First-principles data

crystal, space group, case, method, remark, result, experimental value
ScInGa2O6, R3, -, DFT-HSE06, -, calculated VBM–CBM gap 4.2 eV, -
TiMo3N4, P-6m2, +3% biaxial strain in the (11-20) plane, DFT-PBE, -, atomic volume 10 Å³ per atom, -
elpasolite Cs2LiLaCl6, Fm-3m, +2.25% shear strain between [001] and [110], DFT-PBEsol, -, avg. NN distance r_NN 2.802 Å; shortest La nearest-neighbour distance 2.741 Å; maximum first-shell La–neighbour separation r_max 2.741 Å, -
CaMnFeP2, I-4m2, -1% biaxial strain in the (001) plane, WC, -, atomic volume 14 Å³ per atom, -
ordered Ba0.5Sr0.5TiO3, P4mm, -, PBE0+D3(BJ)-ATM, -, calculated VBM–CBM gap 4.0 eV, "Ba0.5Sr0.5TiO3 (alloy, Pm-3m): optical gap 3.2 eV (film, spin-coated at 8000 rpm on Si, annealed at 850 C, Tauc plot from reflectance)"
AgInCuSn, Pm, -2.4% biaxial strain in the (001) plane, DFT-PBEsol, -, a-axis lattice constant 5.310 Å; b lattice parameter 4.095 Å; lattice parameter c 6.972 Å; density 8.872 g/cm^3; avg. NN distance r_NN 2.677 Å; shortest In nearest-neighbour distance 2.717 Å, -
ordered Sn0.5Ge0.5Te, -, atomically thin sheet, DFT (LDA), -, directionally averaged hole effective mass (harmonic mean) 0.081 m₀, -
Zr3Si3N8, R3, -, DFT-PBEsol, doubtful, effective mass of electrons 1.06 m₀, -
Mg3Cd5O8, Pm, on the lattice of Mg3Zn5O8, DFT-PBEsol, -, calculated E_g (direct) 0.582 eV, -
ZrNbW2N4, Pmm2, -, DFT-r2SCAN, -, a-axis lattice constant 2.953 Å; b lattice parameter 5.658 Å; lattice parameter c 5.113 Å; density 11.81 g/cm^3; avg. NN distance r_NN 2.177 Å; shortest N nearest-neighbour distance 2.146 Å, -
CuSnO2, P4/nmm, -, r2SCAN+D3(BJ), -, density 6.315 g/cm^3; avg. NN distance r_NN 2.006 Å; a-axis lattice constant 3.796 Å; lattice parameter c 7.819 Å; avg. NN distance at the Cu site (4 neighbors) 1.937 Å, -
In3CuSn2, Immm, on the lattice of Ag3CuSn2, DFT-r2SCAN, -, calculated VBM–CBM gap 0.0 eV, -
ordered Mg0.4Cd0.6Te, R3m, -, DFT-PBEsol, -, effective mass of electrons 0.10 m₀, -
copper gallium oxide, I4mm, at 4 GPa, DFT (LDA), "doubtful: the average over energy may be far from the value at the Fermi level itself, and can even change the other way", average DOS within approximately ±0.2 eV of the Fermi level 0.425 states/eV per atom, -
ordered Ba0.5Sr0.25Ca0.25TiO3, I4/mmm, -, r2SCAN+rVV10, -, atomic volume 12 Å³ per atom, -
Rb2Fe3HfF12, C2/m, -, DFT-r2SCAN, -, largest local spin magnetic moment μ_spin 3.700 Bohr magnetons, -
CoNiGe2, Pmc2_1, +1% uniaxial strain along [010], DFT (LDA), -, atomic volume 13 Å³ per atom, -
Sc6AlN7, C2/m, -, DFT-PBEsol, -, atomic volume 11 Å³ per atom, -
ordered Mg0.4Cd0.2Hg0.4Te, I-4m2, -3% biaxial strain in the (110) plane, DFT (LDA), -, atomic volume 32 Å³ per atom, -
Pd2Au3In2Sn3, P2/m, -, WC, -, average DOS within approximately ±0.2 eV of the Fermi level 0.402 states/eV per atom, -
WC-type molybdenum phosphide, -, "-3% biaxial strain in the (10-10) plane, other dimensions held", PET-OMAD-S (machine-learned potential), -, frequency of the lowest Γ-point optical mode (negative values denote imaginary frequencies) 444.8 1/cm, -
anatase hafnium oxide, I4_1/amd, -, DFT-PBEsol, -, static relative permittivity 13, HfO2 (phase not stated): static permittivity 25 (bulk value)
AlCu, P6_3/mmc, -, EAM (force field), doubtful: it relaxed to a cell whose proportions differ from the given one's by over 8%, atomic volume 14 Å³ per atom, AlCu (C2/m): volume 14.03 Å³/atom (diffraction)
ordered CuIn0.5Al0.5O2, P-3m1, -1.6% biaxial strain in the (0001) plane, RPBE, -, effective mass of electrons 0.51 m₀, -